Task: estimate the HSE06 hybrid DFT result for Al1 Ba2 Nd1 O5 [No. 4] (remark: 4f levels left out).
Answer: calculated min. direct gap 5.33 eV

Task: estimate the DFT (PBEsol) result for Cu1 Te6 Zr3 [No. 157] (compare: mixture).
Answer: PBEsol equilibrium volume 26.57 Å^3/atom and PBEsol formation enthalpy ΔH_f at 0 K -0.776 eV/atom

Q: What does linear response in PBEsol give for BaSr [Pm-3m]?
A: The total EPC strength is 0.20.

Q: What does HSE06 hybrid DFT give for Li2 N1 O2 V1 [No. 63]?
A: The calculated VBM–CBM gap is 3.6 eV.

Task: estimate the isotropic Eliashberg theory in PBEsol result for NbRu2Zn [Fm-3m].
Answer: isotropic Eliashberg T_c 1.0 K

Q: What does r²SCAN+D4 give for S4 W1 [No. 8]?
A: The density is 4.96 g/cm3 and the signed distance to the hull of all other phases (positive above) is 48 meV atom⁻¹.

Q: What does HSE06 hybrid DFT give for rock salt CaTe?
A: The cell volume per atom is 32 Å^3/atom.
Experiment gives it a volume of 31.93 Å³/atom (diffraction).

Task: estimate the DFT (PBE) result for Bi1 Pd1 Te3 [No. 160].
Answer: density 8.04 g/cm3, signed distance to the hull of all other phases (positive above) 83 meV atom⁻¹, cohesive energy E_c 2.91 eV/atom and DOS at E_F 0.53 per eV per atom